First-principles data

Compound, Space group, System, Method, Remark, Energy of formation [eV per atom], lab value
Pb2Cd2HgSe5, "Cm, monoclinic", -, OFR2, doubtful: it includes the strain energy of another functional's geometry, -0.44, -
AgSn2Sb, "R-3m, rhombohedral", -, MACE-MPA-0 (machine-learned potential), -, 0.07, -
K2MgGeS4, "I-42m, tetragonal", -, PBEsol+D3, -, -1.19, -
PbTl2Se2O8, R-3m, -, LDA, doubtful: it includes the strain energy of another functional's geometry, -1.09, -
PbMgSSe, "R3m, rhombohedral", R3m order with 25% unlike pairs, r2SCAN, -, -1.06, -
Hg2MnPN4, "Fmm2, orthorhombic", -, LDA, doubtful: it includes the strain energy of another functional's geometry, 0.06, -
Sn3GeS4Se4, "P2/m, monoclinic", -, rev-vdW-DF2, -, -0.36, -
Ba3GeO4, "P4/mmm, tetragonal", -, MACE-MPA-0 (machine-learned potential), -, -2.06, -
Hf2Co3Fe, "R-3m, rhombohedral", -, PBEsol, -, -0.41, -
Ag3In2, P-3m1, -, MS0, -, -0.07, -
Ti5Co, "P4/mmm, tetragonal", -, PBEsol, -, -0.13, -
TaCu3Al2, P63/mmc, -, r2SCAN, -, -0.17, -
MgZnSn2As4, Aem2, -, r2SCAN, -, -0.31, -
HfMoS2Te2, P-6m2, -, r²SCAN+rVV10, -, -0.98, -
Y2MnZn4Ga3, "P-4m2, tetragonal", -, PBEsol, -, -0.36, -
PtTe2, "Pnma, orthorhombic", -, SCAN, doubtful: it includes the strain energy of another functional's geometry, -0.47, "PtTe2 (P-3m1): formation enthalpy = -81 kJ/mol, or -0.28 eV/atom (powder, 298.15 K, calorimetry)"
ThTeF2, "Pmmn, orthorhombic", -, PBEsol, -, -3.00, -
Hf2N2Se, "P-3m1, trigonal", -, PBEsol, -, -1.72, -
InSbSe3, Cmc21, -, rev-vdW-DF2, -, -0.37, -
Mn2Zr3SiSn3, "P6_3/mcm, hexagonal", -, PBE, -, -0.36, -
RaMgPH, "P3m1, trigonal", -, PET-MAD-S 1.6 (machine-learned potential), -, -0.82, -
KNaBeGeI6, "R3, rhombohedral", -, rSCAN, doubtful: it includes the strain energy of another functional's geometry, -1.03, -
BaLu2PdO5, "P4/mbm, tetragonal", -, PBEsol, -, -2.70, -
CsAg2AuS2, "C2/c, monoclinic", -, MS-B86bl, doubtful: it includes the strain energy of another functional's geometry, -0.46, -
Ba6MgCu, "I4/mmm, tetragonal", -, r²SCAN+SOC, -, 0.05, -
V3Hf3GeSi2, "P-62m, hexagonal", -, r2SCAN, -, -0.28, -
TiNbBi, "P4/nmm, tetragonal", -, AM05, doubtful: it includes the strain energy of another functional's geometry, -0.06, -
VMn2, "Fd-3m, cubic", -, WC, doubtful: it includes the strain energy of another functional's geometry, -0.12, -
CoPtNi2Si5, Imm2, -, PET-OMat-S (machine-learned potential), -, -0.36, -
YFe2S6, "P-31m, trigonal", -, PBEsol, -, -0.71, -
YSiGe, "P-6m2, hexagonal", P-6m2 order with 33% unlike pairs, PBEsol, -, -0.56, -
Hf3NbCN2, "Imm2, orthorhombic", -, SOGGA11, -, -1.30, -